First-principles data

Task: estimate the HSE06@PBE result for a (010) film of CdHgZnTe3 (~9 Å thick ({100} of the parent tetragonal lattice), outermost Te replaced by Se).
Answer: calculated band gap 1.42 eV

Task: estimate the GGA-PBE result for the (11-20) surface of Mg2SSe in P3m1 (8.3 Å film).
Answer: calculated band gap 3.07 eV

Q: What does HSE give for the (11-20) surface of rhombohedral MgSnCS in R3m, rhombohedral (3.8 Å slab)?
A: The calculated band gap is 1.63 eV.

Task: estimate the GGA-PBEsol result for rhombohedral HfZr3Ni7Ge6 in R-3m, rhombohedral.
Answer: calculated band gap 0.00 eV

Task: estimate the HSE06@PBE result for the (010) surface of monoclinic ordered Ga0.75Al0.25As in Cm, monoclinic (4.1 Å slab).
Answer: calculated band gap 2.54 eV
As measured, Ga0.75Al0.25As (alloy, F-43m) has a band gap of 1.81 eV (film, 300 K, direct, reflectivity).

Task: estimate the HSE06@PBE result for a (001) film of CaCl2 (thickness ≈ 10 Å, Sr substituted for the outermost Ca).
Answer: calculated band gap 5.97 eV

Q: What does r²SCAN give for MnI2 in P-3m1 (remark: not the ground state)?
A: The calculated band gap is 1.93 eV.
As measured, MnI2 (P-3m1) has a band gap of 4.4 eV (film, 1 layer, scanning tunnelling microscopy and spectroscopy).

Q: What does PBE+D3(BJ) give for monoclinic Mg2Ge2AsP3 in C2, monoclinic?
A: The calculated band gap is 1.31 eV.

Task: estimate the HSE06@PBE result for the (110) surface of cubic GaAs (10.2 Å slab).
Answer: calculated band gap 1.41 eV
Measurements on bulk GaAs (sphalerite, F-43m) find a band gap of 1.43 eV (at Γ).

Q: What does DFT-LDA give for the (100) surface of orthorhombic ZrTiPt2Si2 in Pmn21, orthorhombic (3.9 Å slab)?
A: The calculated band gap is 0.00 eV.

Task: estimate the PW91 result for orthorhombic MnFeCo in Fmm2, orthorhombic.
Answer: calculated band gap 0.00 eV

Q: What does GGA-PBE give for the (100) surface of C54 TiGe2 in Fddd (5.0 Å film)?
A: The calculated band gap is 0.00 eV.
Measurements on bulk TiGe2 (Fddd) find a band gap of 0 eV (metallic, no gap).

Q: What does HSE give for the (111) surface of c-Si (hydrogen-terminated film, 12.6 Å thick)?
A: The calculated band gap is 1.65 eV.
When bulk Si (diamond structure, Fd-3m) is measured, the band gap is 1.12 eV.

Q: What does PBE0 give for Sc4AlGaN6 in Cm?
A: The calculated band gap is 2.73 eV.

Task: estimate the r²SCAN result for hexagonal YH3O3 in P63/m.
Answer: calculated band gap 4.59 eV

Task: estimate the HSE06@PBE result for the (010) surface of monoclinic InGa2Al2As5 in Cm, monoclinic (6.2 Å slab).
Answer: calculated band gap 1.01 eV

Q: What does HSE give for orthorhombic La2AgCuSe4 in Pma2, orthorhombic?
A: The calculated band gap is 1.76 eV.

Q: What does HSE06@PBE give for tetragonal HfZrGe2O8 in I-4, tetragonal?
A: The calculated band gap is 5.98 eV.

Task: estimate the PBE0@PBE result for the (11-20) surface of trigonal ordered CdS0.5Se0.5 in P3m1, trigonal (4.2 Å slab).
Answer: calculated band gap 3.86 eV

Task: estimate the r²SCAN result for the (11-20) surface of Ga2AlSb3 in P3m1 (8.8 Å film).
Answer: calculated band gap 0.91 eV

Q: What does GGA-PBEsol give for a sheet of MnZnCl4?
A: The calculated band gap is 1.80 eV.

Q: What does PBE+D3(BJ) give for a sheet of rhombohedral MoS2 (5 ML)?
A: The calculated band gap is 0.78 eV.

Task: estimate the HSE06@PBE result for orthorhombic GaAl2P3 in Imm2, orthorhombic.
Answer: calculated band gap 2.28 eV

Task: estimate the PBE+SOC result for rock-salt InP in Fm-3m, cubic.
Answer: calculated band gap 0.00 eV
When InP (phase not stated) is measured, the band gap is 1.42 eV (direct, at low temperature).

Task: estimate the PBEsol+SOC result for the (110) surface of B2 HfRu in Pm-3m (13.6 Å film).
Answer: calculated band gap 0.00 eV

Q: What does DFT-LDA give for the (100) surface of tetragonal Mn2Sb in P4/nmm, tetragonal (3.9 Å slab) (remark: not the ground state)?
A: The calculated band gap is 0.00 eV.

Q: What does DFT-LDA give for the (001) surface of tetragonal LiGaO2 in I41/amd, tetragonal (8.5 Å slab)?
A: The calculated band gap is 1.43 eV.
As measured, bulk LiGaO2 (Pna21) has a band gap of 5.6 eV (powder, optical band gap).

Q: What does DFT-LDA give for a (110) film of CuZn (thickness ≈ 8 Å, Ni substituted for the outermost Cu)?
A: The calculated band gap is 0.00 eV.

Task: estimate the GGA-PBEsol result for BC8 C.
Answer: calculated band gap 2.28 eV
When C (diamond, Fd-3m) is measured, the band gap is 5.4 eV (300 K).

Task: estimate the GGA-PBEsol result for the (110) surface of tetragonal Pb4CdTe5 in I4/m, tetragonal (21.2 Å slab).
Answer: calculated band gap 0.37 eV

Task: estimate the DFT-LDA result for monoclinic CoNiGeSi in P21, monoclinic.
Answer: calculated band gap 0.00 eV

Task: estimate the WC result for a sheet of SnSSe.
Answer: calculated band gap 0.90 eV